Within r2SCAN meta-GGA, the niobium oxide NbO2 [I4_1/amd] (ε_biax = -0.5% in the (001) plane) is found to have a volume per atom of 11.7 A^3/atom. Measurements on unstrained NbO2 (I41/a) find a volume of 11.71 Å³/atom (diffraction).